{"formula": "TaNbV3Mn", "sg": "R3m", "case": "under biaxial strain of -2% in the (0001) plane", "xc": "WC", "calculated band gap [eV]": 0.00}
{"formula": "TaSiCSn", "sg": "Pmm2", "case": "(001) biaxial strain, ε_∥ = -2.4%, ε_⊥ = 0", "xc": "PBEsol", "mean distance to the nearest neighbour [Å]": 2.111, "shortest distance from Sn to its first shell of neighbours [Å]": 2.145, "longest distance from Sn to its first shell of neighbours [Å]": 2.145}
{"formula": "ZB GaAs", "case": "-4.5% axial strain in the [111] direction", "xc": "PBE", "remark": "without LO-TO splitting", "top optical phonon [cm⁻¹]": 269, "expt.": "unstrained GaAs (F-43m): highest zone-centre phonon = 269 cm⁻¹ (far-infrared ellipsometry)"}
{"formula": "TaPtS4", "case": "freestanding sheet, +1.5% in-plane biaxial strain", "xc": "PET-MAD-S 1.6 (machine-learned potential)", "energy relative to the unstrained cell [meV/atom]": 3.887, "mean in-plane stress, positive in tension [N/m]": 1.141}